First-principles data

[HSE06] K₂WO₄ in C2/m, no. 12: computed minimum direct band gap = 6.40 eV
[r2SCANh] Sr2NH in R-3m: computed minimum direct band gap = 2.72 eV, crystal density = 4.00 g/cc, E_compound − E_competing phases = -33 meV per atom
[HSE06] Ra₂BiTaO₆ in R3, no. 146: computed minimum direct band gap = 5.29 eV, crystal density = 8.56 g/cc, E_compound − E_competing phases = 79 meV per atom
[HSE06] Li₄BN₂(N₃) in P4/mmm, no. 123: computed minimum direct band gap = 4.50 eV
[HSE06] BaIBr in Pnma, no. 62: computed minimum direct band gap = 4.44 eV; vs measured: optical gap = 5.35 eV (exciton peak in VUV luminescence excitation spectrum)
[r2SCAN+U] Rb₂Fe₄O₇ in P3̄1m, no. 162: computed minimum direct band gap = 2.40 eV
[HSE06] BaCN₂ in I4/mcm, no. 140: computed minimum direct band gap = 4.02 eV, crystal density = 4.50 g/cc, E_compound − E_competing phases = 31 meV per atom; vs measured: BaCN2 (orthorhombic, Pn21a or Pnma): density = 3.11 g/cm³ (single crystal, X-ray density, X-ray diffraction)
[HSE06] Rb₂AgAuI₆ in P2₁/c, no. 14: computed minimum direct band gap = 1.11 eV
[r2SCAN+rVV10] ZnFe₂Se₄ in I4̄, no. 82: computed minimum direct band gap = 1.03 eV
[HSE06] half-Heusler ScPdSb: computed minimum direct band gap = 1.42 eV
[HSE06] TaNCl2 in P21/m: computed minimum direct band gap = 3.19 eV
[HSE06] Sr₃Lu₂O₂F₈ in C2/m, no. 12: computed minimum direct band gap = 6.21 eV
[HSE06] Y3RhTe4 in R3m: computed minimum direct band gap = 1.32 eV
[HSE06] CsAg₃TiO₄ in P4̄3m, no. 215: computed minimum direct band gap = 2.59 eV
[r2SCAN+rVV10] TlPbBr₃ in R3̄, no. 148: computed minimum direct band gap = 3.40 eV
[HSE06+D3] SrCaAg₂Bi₂ in P3m1, no. 156: computed minimum direct band gap = 0.29 eV, crystal density = 8.13 g/cc, E_compound − E_competing phases = 6 meV per atom